Computed values

compound & symmetry & system & functional & computed band gap [eV] & experimental value \\
\hline
PbHg2ZnTe3S & Pmm2 & - & DFT-HSE06 & 1.04 & - \\
Ni₂PtAl₃ & #65 & fixed Ni₂CuAl₃ cell & DFT-PBEsol & 0.00 & - \\
TiSi₃C₄ & #115 & under an applied pressure of 4 GPa & GFN1-xTB (tight binding) & 0.76 & - \\
zinc metatitanate & #36 & under uniaxial strain of +1.5% in the [010] direction & PBEsol+U & 2.64 & unstrained ZnTiO3 (R-3): band gap = 3.1 eV \\
MoRh₅ & #189 & - & DFT-HSE06 & 0.00 & - \\
Ag₂Cu₃ & #12 & fixed Pd₂Cu₃ cell & DFT-HSE06 & 0.00 & - \\
Ga₃PAsSb & #21 & - & DFT-HSE06 & 0.97 & - \\
Cu2SnS3 & Cc & - & PBEsol+D3 & 0.00 & - \\
Ru₄Zn₂SnGe & #123 & - & optB88-vdW & 0.00 & - \\
Pt₂AuCu₃ & #123 & - & DFT (LDA) & 0.00 & - \\
ScMo₂Si₂ & #127 & fixed ScNb₂Si₂ cell & DFT-HSE06 & 0.00 & - \\
BaPtZnIn & #8 & - & DFT (LDA) & 0.00 & - \\
YLuAl₂O₆ & #148 & fixed YScAl₂O₆ cell & DD-RSH-CAM & 8.36 & - \\
SrPbAs & #63 & - & DFT (LDA) & 0.00 & - \\
Sc2MnCo2Sn & P-3m1 & - & DFT (LDA) & 0.00 & - \\
Ag₂CdGeTe₄ & #121 & - & DFT-HSE06 & 0.53 & - \\
AlBP₂ & #160 & - & DFT-HSE06 & 1.30 & - \\
CaSn₂S₃ & #164 & - & B3PW91 & 1.30 & - \\
InAlO₃ & #160 & under uniaxial strain of +0.5% in the [112̄0] direction & WC & 2.14 & - \\
Ag₃SbTe₄ & #121 & - & r2SCAN+D3(BJ) & 0.00 & - \\
Sr2Mg2Pd2Sn3Ge & C2 & - & HISS & 0.00 & - \\
ZnBiI & #63 & under uniaxial strain of -0.8% in the [001] direction & HSE06+D3(BJ) & 0.62 & - \\
In₃Ga₄P₄As₃ & #160 & - & HSE12s & 0.85 & - \\
BaSbO₃ & #148 & fixed BaBiO₃ cell & vdW-DF2 & 0.71 & unstrained BaSbO3 (breathing-distorted cubic perovskite, Fm-3m): smallest direct gap = 2.54 eV (powder, 300 K, diffuse reflectance spectroscopy) \\
Ga2Al4P3As3 & Pmm2 & - & DFT-PBEsol & 1.22 & - \\
Ti₂TaSi₃ & #47 & - & DFT-HSE06 & 0.00 & - \\
TaIrSi₂ & #26 & - & DFT-HSE06 & 0.00 & - \\
scheelite lutetium vanadate & - & under an applied pressure of 5 GPa & HSE12s & 4.77 & LuVO4 (I41/amd) at ambient pressure: band gap = 3.8 eV (single crystal) \\
MgCd₃S₃Se & #156 & - & DFT-HSE06 & 2.04 & - \\
Ba₂LaBiO₆ & #12 & under uniaxial strain of -3% in the [010] direction & DFT-HSE06 & 3.66 & unstrained Ba2LaBiO6 (monoclinic double perovskite, C2/m): optical gap = 1.77 eV (powder, diffuse reflectance) \\
tetragonal chalcocite (dicopper sulfide) & - & - & r2SCAN50 & 4.41 & Cu2S (chalcocite, P21/c): band gap = 1.2 eV (direct) \\
Ga₂Al₃N₅ & #160 & under an applied pressure of 2 GPa & DFT-HSE06 & 4.28 & Ga2Al3N5 (alloy, P63mc): band gap = 5.0 eV (film, 10 K, band-edge photoluminescence peak) \\